First-principles data

r²SCAN gives NiSi3Tb [Cmmm] (remark: 4f levels left out) a calculated band-gap energy of 0.00 eV.
r²SCAN predicts that CaCu3Si3Y2 [P-6m2] has a calculated band-gap energy of 0.00 eV.
r²SCAN+rVV10 predicts that Tl3BO3 [P63/m] has a calculated band-gap energy of 1.55 eV.
r²SCAN gives BPt3Y [P4mm] a calculated band-gap energy of 0.00 eV.
GGA-PBE predicts that antiperovskite InLa3N has a calculated band-gap energy of 0.00 eV.
r²SCAN+rVV10 gives La2I3Br3 [P-6] a calculated band-gap energy of 2.99 eV.
HSE gives spinel Lu2MgS4 a calculated band-gap energy of 2.88 eV.
HSE gives BeCN2 [Cmc21] a calculated band-gap energy of 1.75 eV.
DD-RSH-CAM with spin-orbit coupling gives ordered Cd0.25Zn0.75Se [P-43m] a calculated band-gap energy of 2.55 eV. Experiment gives Cd0.25Zn0.75Se (alloy, F-43m) a band gap of 2.46 eV (film, 15 K, photoluminescence).
HSE gives BiO8P2Y [I-4m2] a calculated band-gap energy of 6.25 eV.
r²SCAN+rVV10 predicts that Ruddlesden–Popper potassium tetrafluoronickelate(II) has a calculated band-gap energy of 3.40 eV.
HSE gives Cl6Cu3Rh [R-3] a calculated band-gap energy of 2.41 eV.
HSE predicts that YF3 (yttrium fluoride) [P-3c1] has a calculated band-gap energy of 10.02 eV.
r²SCAN+rVV10 predicts that ZnSnSb2 (zinc tin antimonide) [I-42d] has a calculated band-gap energy of 0.25 eV. In experiments on it, the band gap is 0.4 eV (chalcopyrite, 298 K).
HSE predicts that Br9Cs3Tl2 [P-3m1] has a calculated band-gap energy of 0.89 eV.
r²SCAN gives CsCl-type TiZn a calculated band-gap energy of 0.00 eV.
r²SCAN gives CaZrS3 (calcium zirconium sulfide) [R-3] a calculated band-gap energy of 2.37 eV.
r²SCAN predicts that PaTe [R-3m] has a calculated band-gap energy of 0.00 eV.
HSE gives spinel zinc thioaluminate a calculated band-gap energy of 3.43 eV. As measured, it has a band gap of 3.42 eV (spinel).
HSE predicts that O2SbTl [C2/m] has a calculated band-gap energy of 2.67 eV.
r²SCAN predicts that LaNiSb [P63/mmc] has a calculated band-gap energy of 0.00 eV.
r²SCAN gives ZnF2 (zinc fluoride) [Fm-3m] a calculated band-gap energy of 4.30 eV. In experiments on ZnF2 (P42/mnm), the band gap is 7.0 eV.
HSE gives F8HfPb [P4/mmm] a calculated band-gap energy of 4.25 eV.
HSE gives Cs2TiCl6 (cesium hexachlorotitanate) [Fm-3m] a calculated band-gap energy of 3.57 eV. Measurements on Cs2TiCl6 (Fm-3m) find an optical gap of 2.54 eV (film, optical absorption onset).